Simulation summary

Task: estimate the B3LYP result for Cu6Sn5 [C2/c].
Answer: G_iso 29.0 GPa, Young's modulus (isotropic average) 76.2 GPa, effective isotropic Poisson ratio 0.316, C11 121 GPa, C12 46.8 GPa and C13 47.0 GPa
Experimentally, it has a shear modulus of 32.68 GPa (293 K, from Young's modulus and Poisson's ratio measured in compression), a Young's modulus of 112.3 GPa (η, monoclinic) and a Poisson's ratio of 0.31 (ultrasonic pulse-echo).

Task: estimate the revPBE+D3 result for sodium bromate (NaBrO₃) [P2₁3].
Answer: G_iso 17.1 GPa, Young's modulus (isotropic average) 42.8 GPa, effective isotropic Poisson ratio 0.247, C11 55.7 GPa, C12 14.4 GPa and C13 14.4 GPa
Experimentally, it has a shear modulus of 16.69 GPa (cubic, single crystal, 300 K, Hill average of single-crystal constants, adiabatic, ultrasonic pulse), a Poisson's ratio of 0.265 (cubic, single crystal, 298 K, Hill average of single-crystal constants, adiabatic, ultrasonic pulse), a C11 of 55.7 GPa (single crystal, 298 K, ultrasonic) and a C12 of 19.1 GPa (cubic, single crystal, 298 K).

Task: estimate the revPBE result for TbB4 [P4/mbm].
Answer: G_iso 140 GPa, Young's modulus (isotropic average) 330 GPa, effective isotropic Poisson ratio 0.183, C11 432 GPa, C12 75.5 GPa and C13 33.1 GPa

Q: What does HSE06+D3 give for tungsten tetraboride (WB₄) [P6₃/mmc]?
A: The G_iso is 252 GPa, the Young's modulus (isotropic average) is 603 GPa, the effective isotropic Poisson ratio is 0.196, the C11 is 631 GPa, the C12 is 139 GPa and the C13 is 103 GPa.

Task: estimate the revPBE+D3 result for R-phase bismuth ferrite.
Answer: G_iso 38.4 GPa, Young's modulus (isotropic average) 103 GPa, effective isotropic Poisson ratio 0.342, C11 212 GPa, C12 124 GPa and C13 54.9 GPa
As measured, it has a C11 of 215 GPa (by acoustic pump-probe spectroscopy, on a single crystal).

Task: estimate the vdW-DF3-opt2 result for cubic barium titanate [Pm3̄m].
Answer: G_iso 115 GPa, Young's modulus (isotropic average) 284 GPa, effective isotropic Poisson ratio 0.230, C11 310 GPa, C12 108 GPa and C13 108 GPa
In experiments on it, the Young's modulus is 120 GPa (cubic, ceramic, above Tc), the C11 is 214 GPa (cubic) and the C12 is 140 GPa (cubic). In experiments on BaTiO3 (P4mm), the shear modulus is 38 GPa (ceramic, 298 K, about 99% dense, ultrasonic) and the Poisson's ratio is 0.3 (ceramic, poled, 5.55 g/cm3).

Task: estimate the revTPSS result for wurtzite gallium nitride [P6₃mc].
Answer: G_iso 98.4 GPa, Young's modulus (isotropic average) 250 GPa, effective isotropic Poisson ratio 0.272, C11 326 GPa, C12 127 GPa and C13 94.3 GPa
Experimentally, it has a shear modulus of 121 GPa (hexagonal, Voigt average of measured single-crystal stiffnesses), a Young's modulus of 308 GPa (single crystal), a Poisson's ratio of 0.183 (298 K), a C11 of 390 GPa (single crystal, 300 K), a C12 of 145 GPa (wurtzite, single crystal, bulk) and a C13 of 106 GPa (wurtzite).

Q: What does DFT-LDA give for scheelite-type hafnium germanate?
A: The G_iso is 104 GPa, the Young's modulus (isotropic average) is 274 GPa, the effective isotropic Poisson ratio is 0.317, the C11 is 452 GPa, the C12 is 190 GPa and the C13 is 153 GPa.

Task: estimate the r²SCANh result for SrGeO3 [Pm-3m].
Answer: G_iso 141 GPa, Young's modulus (isotropic average) 344 GPa, effective isotropic Poisson ratio 0.216, C11 346 GPa, C12 130 GPa and C13 130 GPa

Q: What does MS2 give for spinel zinc gallate [Fd3̄m]?
A: The G_iso is 80.9 GPa, the Young's modulus (isotropic average) is 212 GPa, the effective isotropic Poisson ratio is 0.313, the C11 is 256 GPa, the C12 is 155 GPa and the C13 is 155 GPa.
In experiments on ZnGa2O4 (Fd-3m), the Young's modulus is 227 GPa (polycrystal).

Q: What does RPBE give for ScF3 [Pm-3m]?
A: The G_iso is 39.1 GPa, the Young's modulus (isotropic average) is 101 GPa, the effective isotropic Poisson ratio is 0.294, the C11 is 211 GPa, the C12 is 17.6 GPa and the C13 is 17.6 GPa.

Task: estimate the optB86b-vdW result for tetragonal tungsten monoboride.
Answer: G_iso 204 GPa, Young's modulus (isotropic average) 512 GPa, effective isotropic Poisson ratio 0.257, C11 565 GPa, C12 244 GPa and C13 238 GPa
When WB (β, orthorhombic Bf CrB-type, Cmcm) is measured, the Young's modulus is 608 GPa.